| compound | symmetry | case | functional | remark | result | experiment |
|---|---|---|---|---|---|---|
| Mg₂CdSn₅O₈ | No. 6 | at 4 GPa | r²SCAN+D3(BJ) | - | longest distance from Cd to its first shell of neighbours 2.266 Å; change in volume -8.152 % | - |
| CdSbGaS4 | I-4 | - | GGA-PBEsol | - | lattice constant a 5.487 Å; lattice constant c 11.40 Å; density 4.180 g/cm³; mean distance to the nearest neighbour 2.378 Å | - |
| WMo₃Te₈ | No. 25 | - | optB88-vdW | - | calculated smallest direct gap 0.794 eV | - |
| InGaSeTe | R3m | -2.4% biaxial strain in the (0001) plane | PBE+D3(BJ) | - | calculated smallest direct gap 0.818 eV | - |
| In₂Ga₅AlN₈ | No. 8 | +4.5% biaxial strain in the (100) plane | PET-OMat-S+D3(BJ) (machine-learned potential) | - | volume 13 Å³ per atom | - |
| NbAl₅ | No. 167 | - | GGA-PBE | - | volume 16 Å³ per atom | - |
| PtPdNi2Ge4 | Pm | -1.2% uniaxial strain along [010] | GGA-PBEsol | - | density of states within about 0.2 eV of the Fermi level 0.321 states/eV per atom; uniaxial stress, positive in tension -1.091 GPa | - |
| Ga4Al4P7As | P3m1 | -0.5% uniaxial strain along [0001] | GGA-PBEsol | - | mean transverse strain 0.097 % | - |
| Co₂Ir₂GeSi₃ | No. 6 | - | SevenNet-l3i5 (machine-learned potential) | - | shear modulus (Hill average) 58.66 GPa; Young's modulus (Hill average) 157.4 GPa | - |
| MgMnSeTe | Pmm2 | - | r²SCAN | not the ground state; without LO-TO splitting | highest zone-center phonon frequency 272 cm⁻¹ | - |
| AgCuMn₂As₂ | No. 6 | +1.5% uniaxial strain along [100] | GGA-PBE | - | density of states within about 0.4 eV of the Fermi level 0.450 states/eV per atom; largest spin moment on one atom 3.451 μB; energy relative to the unstrained cell 0.659 meV/atom; uniaxial stress, positive in tension 1.091 GPa | - |
| Ti₄S₇Se | No. 160 | - | GW (G₀W₀@PBE) | doubtful: the step to a band edge, which was taken from another method's bands, may not hold here | calculated band gap 0.0 eV | - |
| Y2InGaO6 | P-6m2 | - | MACE-MPA-0 (machine-learned potential) | - | volume 14 Å³ per atom | - |
| cubic BaPbO3 | Pm-3m | - | GGA-PBEsol | - | volume 16 Å³ per atom | BaPbO3 (C2/m): volume = 15.47 Å³/atom (diffraction) |
| rhombohedral perovskite lanthanum aluminate | - | - | MACE-MPA-0 (machine-learned potential) | - | energy relative to the I4/mcm structure -1.00 meV/atom | - |
| Ca2ZrTiO6 | P4/mmm | - | rigid-ion Morse (force field) | - | lowest optical phonon at the zone centre (negative if imaginary) -36.35 cm⁻¹ | - |
| RbSn₂PCl₆ | No. 123 | - | GGA-PBEsol | - | formation energy -0.6 eV per atom | - |
| ScBiO₃ | No. 161 | - | MACE-MPA-0+D3(BJ) (machine-learned potential) | - | volume 14 Å³ per atom | ScBiO3 (C2): volume = 13.73 Å³/atom (diffraction) |
| paraelectric lithium niobate | - | +3% biaxial strain in the (0001) plane, other dimensions held | GGA-PBEsol | - | energy relative to the unstrained cell 18.64 meV/atom; mean in-plane stress, positive in tension 8.634 GPa | - |
| lead zirconate (PbZrO₃) | No. 99 | -0.75% biaxial strain in the (001) plane | MACE-MPA-0 (machine-learned potential) | without LO-TO splitting | highest zone-center phonon frequency 557 cm⁻¹ | - |
| WMo₂N₃ | No. 164 | +1% uniaxial strain along [0001] | r²SCAN | - | mean transverse strain -0.295 % | - |
| W₃MoTe₈ | No. 44 | - | GGA-PBE | doubtful | hole mass (harmonic mean over directions) 0.519 m_e | - |
| Sr₂ZrTiO₆ | No. 38 | - | GGA-PBE | doubtful | mean electron effective mass 0.79 electron masses | - |
| Cu3In | P-3m1 | at 2 GPa | WC | - | density of states within about 0.2 eV of the Fermi level 0.305 states/eV per atom; mean Fermi velocity 8.421 10⁵ m/s | - |